DFT results

According to HSE06, CaCe3Se4 (Cmmm, #65) has a volume of 27 Å³ per atom. According to r2SCAN+SOC, Al3Ta2Ti2 (R-3m, #166) has a volume of 16 Å³ per atom. According to PET-MAD-S 1.6 (machine-learned potential), Nb5Pb (Cmmm, #65) has a volume of 19 Å³ per atom. According to PBEsol, SbSc4Te4 (I4/m, #87) has a volume of 27 Å³ per atom. According to PET-OMAD-S (machine-learned potential), pyrochlore Bi2Sn2O7 (Fd-3m) (+1% biaxial strain in the (110) plane) has a volume of 14 Å³ per atom. According to r2SCAN, Ca4Cu4TeSSe4 (P-1) has a volume of 23 Å³ per atom. At the PET-OMAD-S+D3(BJ) (machine-learned potential) level, Cu2S2SeSn (Cmc21, #36) shows a volume of 20 Å³ per atom. According to r2SCAN, As2Cr3O8 (P-1, #2) (remark: not the ground state) has a volume of 13 Å³ per atom. According to EAM (force field), Au4Ni (I4/mmm, #139) has a volume of 16 Å³ per atom. At the PBEsol level, GaGd2GeNi8 (Immm, #71) shows a volume of 14 Å³ per atom. Experiment gives O3SrTi (Pm-3m) a volume of 11.85 Å³/atom (diffraction). At the LDA level, O3SrTi (R3c, #161) shows a volume of 12 Å³ per atom. According to PBEsol, AlAu6 (R-3, #148) (under 20 GPa) has a volume of 15 Å³ per atom. At the MACE-MPA-0+D3(BJ) (machine-learned potential) level, O5Sc2Sr2 (P4/mmm, #123) ((100) biaxial strain, ε = -1.5%) shows a volume of 14 Å³ per atom. According to r2SCAN+SOC, AsIrLaPRu (C222, #21) has a volume of 19 Å³ per atom. At the PBEsol level, AuCoIn6NiPd (Pm, #6) ((001) biaxial strain, ε = -3%) shows a volume of 18 Å³ per atom. At the r2SCAN level, BaBiNiO6 (P312, #149) shows a volume of 15 Å³ per atom. According to PBEsol, InNi3S2Sn (R-3m, #166) ((0001) biaxial strain, ε = -0.75%) has a volume of 15 Å³ per atom. Experimentally, C10H4Br4N2 (Cc) at ambient pressure has a volume of 15.21 Å³/atom (110 K, diffraction). According to rVV10, C10H4Br4N2 (Cc, #9) (under 4 GPa) has a volume of 13 Å³ per atom. According to MACE-MPA-0 (machine-learned potential), CsInCuSe2 (Cmme) (remark: doubtful: it relaxed to a cell whose proportions differ from the given one's by over 8%) has a volume of 33 Å³ per atom. At the r2SCAN level, CoCs2FSSe (Cm, #8) shows a volume of 23 Å³ per atom. At the EAM (force field) level, Co5Fe7NiPt (P4mm, #99) (remark: doubtful: it relaxed to a cell whose proportions differ from the given one's by over 8%) shows a volume of 11 Å³ per atom. Measurements on C12H16CdN2O8 (C2/m) at ambient pressure find a volume of 9.86 Å³/atom (293 K, diffraction). At the r2SCAN+D3(BJ)-ATM level, C12H16CdN2O8 (C2/m, #12) (under 4.5 GPa) shows a volume of 8 Å³ per atom. According to r2SCAN, Ni5In2 (Cccm) has a volume of 13 Å³ per atom. At the SCAN level, HfKNbO6Sr (F-43m, #216) shows a volume of 13 Å³ per atom. At the PBEsol level, As4B2GaIn (Cm, #8) (under 5 GPa) shows a volume of 18 Å³ per atom. According to PBEsol, Fe3MnCo2Ni6 (Pm) has a volume of 11 Å³ per atom. At the PBEsol level, Pt2BiSbAs2 (P21) shows a volume of 21 Å³ per atom. In experiments on unstrained KNbO3 (P4mm), the volume is 12.98 Å³/atom (diffraction). At the HSE06 level, KNbO3 (P4mm) (-2% biaxial strain in the (110) plane) shows a volume of 13 Å³ per atom. In experiments on C4H8I4Sn (P-421c), the volume is 19.25 Å³/atom (298 K, diffraction). According to HSE06+D3, C4H8I4Sn (P-421c, #114) has a volume of 20 Å³ per atom. At the MEAM (force field) level, Mn4Co3Ni (I4/mmm) shows a volume of 11 Å³ per atom. According to r2SCAN, LaOS2Sc (P4/nmm, #129) has a volume of 20 Å³ per atom. According to PBEsol, Ag2Cu3PdSn6 (P3m1, #156) has a volume of 20 Å³ per atom.